formula	symmetry	case	theory	remark	result	observed
Ni₄MgO₈	R-3m	sulfur on the oxygen site (S_O) (3-fold site), 1-in-16 replacement	PBEsol+DMFT	not the ground state	maximum dynamically screened moment of a d shell in the paramagnetic state 1.835 μ_B; maximum instantaneous local moment of a d shell 1.882 μ_B	-
ZnCuBa₄	P4/mmm	(101)-oriented surface, 11.5-Å-thick slab	r²SCAN+rVV10+SOC	doubtful: it includes the strain energy of another functional's geometry	E_surf 0.5 J/m²	-
Al₆Ru	Cmcm	-	PBEsol+DMFT	-	maximum dynamically screened moment of a d shell in the paramagnetic state 0.020 μ_B; maximum instantaneous local moment of a d shell 1.362 μ_B	-
AlAg	C2/m	-	PET-MAD-S 1.6 (machine-learned potential)	-	volume 17 Å³ per atom	AlAg (R-3m): volume 17.18 Å³/atom (diffraction)
Zn₄RhSc	F-43m	neutral rhodium-on-zinc antisite defect (Rh_Zn), 24-atom supercell	DFT-HSE06	-	computed largest eigenvalue gap in the neighborhood of the Fermi level 0.390 eV; computed E_gap (HOMO-LUMO) 0.000 eV	-
Sc4TiO4Se4	C2/m	(100) surface, 13.1 Å film	DFT-r2SCAN	-	E_vac − EF 4.0 eV	-
MnNiSn	P63/mmc	(11-20) surface, 6.5 Å film	DFT-HSE06	-	E_vac − EF 4.5 eV	-
VMn3Te8	R-3m	sheet, 2 layers	rVV10	-	E_vac − EF 4.9 eV	-
Be6NiZn	R-3m	(11-20) surface, 5.5 Å film	PET-OMat-S (machine-learned potential)	-	E_surf 1.5 J/m²	-
Fr2SnI4	I4/mmm	(001) surface, 9.6 Å film	HSE12s	-	ionisation energy 4.4 eV	-
Al₄Cu₂W₃	C2/m	-	SevenNet-l3i5 (machine-learned potential)	-	E_form -0.1 eV atom⁻¹	-
SrRuCuO5	C2/c	neutral Ru-on-Cu antisite, 32-atom cell, from the pure elements	DFT-r2SCAN	-	defect formation energy -1.5 eV	-